Computed values

## Ga2Ge2O7 [P21/c, #14], Cr incorporated on the Ge sublattice (Cr_Ge), 1 out of 8
DD-RSH-CAM results
computed widest gap near the Fermi level: 6.448 eV
computed gap between filled and empty levels: 6.448 eV
net spin moment of the cell: 2 μB
largest spin moment on one atom: 1.697 μB

## Ag3CuIn [Pnma]
DFT-PBEsol results
lowest optical phonon at the zone centre (negative if imaginary): 21.87 cm⁻¹

## 2H-tantalum disulfide [P63/mmc, #194], Hf incorporated on the Ta sublattice (Hf_Ta), 12.5% Hf-doped
r2SCAN+rVV10 results
remark: doubtful: the cells may differ in a second way, such as a distortion that only some of them made, so their differences needn't come from the stated change
density of states within about 0.4 eV of the Fermi level: 0.515 states/eV per atom

## MnZnGa2 [P4/mmm, #123], Fe incorporated on the Mn sublattice (Fe_Mn), 1 out of 8
PBEsol+DMFT results
largest lasting moment of a d shell in the paramagnet: 2.616 μB
largest instantaneous moment of a d shell: 2.970 μB

## Sc3Te4 [P-1, #2]
DFT-PBEsol results
density of states within about 0.4 eV of the Fermi level: 0.459 states/eV per atom

## Ta9Mo [C2/m]
MACE-MPA-0 (machine-learned potential) results
formation energy: -0.03 eV/atom

## Ga2SeS [Pmn21], sheet, 1 layer
sX-LDA results
ionization energy: 6.54 eV

## Ti7Co6 (10-11) surface [R-3m, #166], film 4.2 angstroms in thickness
MACE-MPA-0 (machine-learned potential) results
remark: doubtful: this method may have relaxed the cell to another structure than the given one
surface energy: 2.25 J/m2

## ZnV2O4 [P3m1, #156], neutral vacancy on the O sublattice (v_O) (site 5 of 12), 42 atoms per supercell, pure elements as reference
r2SCAN+rVV10 results
remark: doubtful: it includes the strain energy of another functional's geometry
formation energy: 6.12 eV

## NiAs-type MgTe [P63/mmc], Ge substituting for Mg, 1 in 24
DFT-PBEsol results
computed widest gap near the Fermi level: 1.060 eV
computed gap between filled and empty levels: 1.060 eV
experiment: undoped MgTe (F-43m): band gap 3.6 eV

## Sn2Ge2SSe7 [Pm, #6], Ga incorporated on the Ge sublattice (Ga_Ge) (next to 2 S and 4 Se), 1 out of 4
r2SCAN+D3(BJ) results
remark: doubtful: it relaxed to a cell whose proportions differ from the given one's by over 8%
substitution energy: -0.34 eV

## CsCuCoS2 [I-4m2], (100) surface, 3.8 Å film
DFT-PBEsol results
mean distance to the nearest neighbour: 2.388 Å
distance between the film's outermost nuclei: 4.430 Å
shortest distance between two atoms: 2.099 Å

## ScAuIn [P-62m, #189], neutral vacancy on the Sc sublattice (V_Sc), supercell of 27 atoms
DFT-HSE06 results
density of states within about 0.4 eV of the Fermi level: 0.341 states/eV per atom

## VRh3 [P63/mmc, #194], neutral vacancy on the Rh sublattice (v_Rh), supercell of 24 atoms
HSE03 results
density of states within about 0.4 eV of the Fermi level: 0.648 states/eV per atom

## Ta2NbW3C6 [Cm], neutral W vacancy (site 3 of 3), 24-atom cell, from the pure elements
PET-OMAD-S (machine-learned potential) results
formation energy: 5.91 eV

## lithium scandium tetrafluoride [I41/a, #88]
DFT-HSE06 results
computed smallest direct gap: 8.880 eV